DFT results

SevenNet-l3i5 (machine-learned potential) predicts that NiAu4Cu (P4/mmm) (remark: without LO-TO splitting) has a maximum zone-center phonon frequency (no LO-TO splitting) of 166 cm^-1.
PET-OMAD-S (machine-learned potential) gives ZrTi2Si2 (P4/mbm) (remark: without LO-TO splitting) a maximum zone-center phonon frequency (no LO-TO splitting) of 433 cm^-1.
HSE06 gives Pt6SnPb5 (R32) (remark: without LO-TO splitting) a maximum zone-center phonon frequency (no LO-TO splitting) of 174 cm^-1.
CAM-B3LYP predicts that tetragonal In4GeSb2S (I-42m, no. 121) has an atomic volume of 31.3 Å³ per atom.
LDA gives tetragonal Rb2KTeH (P4/mmm, no. 123) an atomic volume of 30.5 Å³ per atom.
mBEEF gives rhombohedral La2Rh3Au (R-3m, no. 166) an enthalpy of formation of -0.78 eV atom⁻¹.
r2SCAN+rVV10 predicts that trigonal Ni2In2Sb (P-3m1, no. 164) has a mean density of states in a window of roughly ±0.2 eV centred on EF of 0.471 states/eV per atom.
r2SCAN predicts that ZrNi2As2 (P-3m1) has a product of resistivity and electron mean free path along the c direction of 9.970 10⁻¹⁶ Ω m².
AM05 predicts that hexagonal Cu2AsTe (P-6m2, no. 187) (in the unit cell of Pd2AsTe) has a mean density of states in a window of roughly ±0.2 eV centred on EF of 0.555 states/eV per atom and an average vF of 6.862 10⁵ m/s.
HSE06 gives NbMoGe2 (Imm2) a computed band gap of 0.00 eV.
LDA gives orthorhombic InAlB2P4 (Pmm2, no. 25) (P = 10 GPa) a lowest zone-center optical phonon frequency (negative if imaginary) of 74.44 cm^-1.
LDA predicts that monoclinic SiGeS2Se2 (P21, no. 4) has an atomic volume of 23.9 Å³ per atom.
r2SCAN predicts that Ta4Hf3NbC4 (P1) has an aggregate compressional wave velocity VP of 5.210 km/s, a polycrystalline shear wave velocity of 2.876 km/s and a Debye temperature ΘD from the average sound velocity of 389.8 K.
r2SCAN gives VHfMoC3 (P-3m1) a mean density of states in a window of roughly ±0.4 eV centred on EF of 0.417 states/eV per atom.
r2SCAN predicts that chalcopyrite ZnSiN2 ((001) biaxial strain, ε = -0.5%) has a strain energy Es of 0.505 meV atom⁻¹ and a mean biaxial stress (tension positive) of -1.489 GPa.
HSE06 predicts that rhombohedral Ta2W3Ge (R-3m, no. 166) has a mean density of states in a window of roughly ±0.2 eV centred on EF of 0.138 states/eV per atom.
PBEsol+D3(BJ) gives rhombohedral SrCdS2O8 (R-3, no. 148) an atomic volume of 12.1 Å³ per atom.
HSE06 predicts that Ba4Mg2PtAuSn4 (Imm2) has a mean density of states in a window of roughly ±0.4 eV centred on EF of 0.583 states/eV per atom.
r2SCAN predicts that tetragonal TaSbO5 (P4/n, no. 85) (remark: doubtful: two programs disagree under PBEsol) has a double refraction (ne − no) of 0.018.
optB88-vdW predicts that tetragonal Ag2InGaS4 (I-4, no. 82) has a computed band gap of 0.67 eV.
MACE-MPA-0 (machine-learned potential) predicts that tetragonal W4C3 (I4/mmm, no. 139) has a lowest zone-center optical phonon frequency (negative if imaginary) of 74.51 cm^-1.
LDA gives Y2C electride (R-3m, no. 166) ((0001) biaxial strain, ε = -1.6%) (remark: without LO-TO splitting) a maximum zone-center phonon frequency (no LO-TO splitting) of 425 cm^-1.
HSE06 gives cubic In4LaY (F-43m, no. 216) a Poisson's ratio (Voigt–Reuss–Hill average) of 0.284, an aggregate compressional wave velocity VP of 3.786 km/s, a polycrystalline shear wave velocity of 2.080 km/s and a Debye temperature ΘD from the average sound velocity of 232.2 K.
GAM predicts that tetragonal LaZrPb (P4/nmm, no. 129) has a mean density of states in a window of roughly ±0.4 eV centred on EF of 1.456 states/eV per atom.
revTPSS gives Cr3Si (Pm-3n) (-3.6% biaxial strain in the (001) plane, other dimensions held) a computed band gap of 0.00 eV. When unstrained Cr3Si (A15, Pm-3n) is measured, the band gap is 0 eV (metallic, no gap).
SCAN0 gives cubic antiperovskite Ca3GeO a computed band gap of 1.37 eV. Experimentally, Ca3GeO (Imma) has a band gap of 0.8 eV (powder, diffuse reflectance).
r2SCAN predicts that Na2YScS4 (P2/m) has an average distance from S to its 6 nearest neighbors of 2.782 angstrom.
r2SCAN predicts that Cu2SiS3 (Cmc21) has a cell length a of 10.91 angstrom, a b-axis lattice constant of 6.352 angstrom, a cell parameter along the c axis of 6.042 angstrom, a crystal density of 3.987 g/cm3, a mean nearest-neighbor separation of 2.172 angstrom and a min. Si–1NN distance of 2.098 angstrom. Measurements on it find a = 3.684, c = 6.004 Å (high-temperature form, 298 K, on the paper's own axes) and a density of 3.81 g/cm³ (high-temperature form).
HSE06 predicts that Cs2TeO4 (I4/mmm) has an atomic volume of 18.8 Å³ per atom.
HSE06 predicts that 3R-AgInO2 ([1-100] axis strained by +2.4%, remaining dimensions unchanged) (remark: without LO-TO splitting) has a maximum zone-center phonon frequency (no LO-TO splitting) of 600 cm^-1. In experiments on unstrained AgInO2 (3-layer polytype, R-3m), the highest zone-centre phonon is 614 cm⁻¹ (powder, Raman).
r2SCAN predicts that orthorhombic ReIr5 (Cmmm, no. 65) (+3% biaxial strain parallel to (001), zero out-of-plane strain) has a mean nearest-neighbor separation of 2.718 angstrom, a min. Ir–1NN distance of 2.696 angstrom and a distance from Ir to its farthest first-shell neighbor of 2.937 angstrom.
HSE06 gives ThOF2 (Pmmn) an atomic volume of 12.6 Å³ per atom.